Calculated properties

* InSiTe₃ (space group P-31m, No. 162), uniaxial strain ε = -2.4% along [1-100]: vdW-DF2 (remark: without LO-TO splitting) ω_max(Γ) 427 cm^-1
* NbB₄ (space group Immm, No. 71): PBEsol (remark: without LO-TO splitting) ω_max(Γ) 822 cm^-1
* Cd2STe (space group R-3m): PET-OMAD-S (machine-learned potential) (remark: without LO-TO splitting) ω_max(Γ) 237 cm^-1
* Hf2TaIr (space group P4/mmm): optPBE-vdW (remark: without LO-TO splitting) ω_max(Γ) 165 cm^-1
* Zn₂HgAsI₃ (space group Pm, No. 6), (010) biaxial strain, ε∥ = +2.4%, ε⊥ = 0: PET-OMAD-S (machine-learned potential) (remark: without LO-TO splitting) ω_max(Γ) 247 cm^-1
* LiC₂O₂ (space group C2/m, No. 12): PBEsol (remark: without LO-TO splitting) ω_max(Γ) 1831 cm^-1
* Y₂Sc₃In₂N₇ (space group R3m, No. 160), (0001) biaxial strain, ε∥ = -4.5%, ε⊥ = 0: r2SCAN (remark: without LO-TO splitting) ω_max(Γ) 695 cm^-1
* chlorine (Cl) (space group P2₁/c, No. 14): LDA (remark: without LO-TO splitting) ω_max(Γ) 434 cm^-1; vs expt.: Cl (Cmce): highest zone-centre phonon = 539 cm⁻¹ (Raman spectroscopy)
* BaNiSn₃ (space group I4mm, No. 107): PBEsol (remark: without LO-TO splitting) ω_max(Γ) 205 cm^-1
* KBiSSe (space group R3m, No. 160): PET-MAD-S 1.6 (machine-learned potential) (remark: without LO-TO splitting) ω_max(Γ) 224 cm^-1
* LuMo₅ (space group P4/mmm, No. 123), uniaxial strain ε = +0.5% along [100]: r2SCAN (remark: without LO-TO splitting) ω_max(Γ) 264 cm^-1
* Y3As2Bi (space group P-3m1), +1.6% biaxial strain in the (0001) plane: HSE06 (remark: without LO-TO splitting) ω_max(Γ) 203 cm^-1
* ZrZn₂Ga (space group I4/mmm, No. 139): PET-OMAD-S (machine-learned potential) (remark: without LO-TO splitting) ω_max(Γ) 229 cm^-1
* LuInGa2N4 (space group I-4): PET-MAD-S 1.6 (machine-learned potential) (remark: without LO-TO splitting) ω_max(Γ) 647 cm^-1
* TiW2C2 (space group Immm): PET-OMAD-S (machine-learned potential) (remark: without LO-TO splitting) ω_max(Γ) 715 cm^-1
* ZrSe2Br2 (space group C2/m), -3.6% biaxial strain in the (001) plane: rVV10 (remark: without LO-TO splitting) ω_max(Γ) 301 cm^-1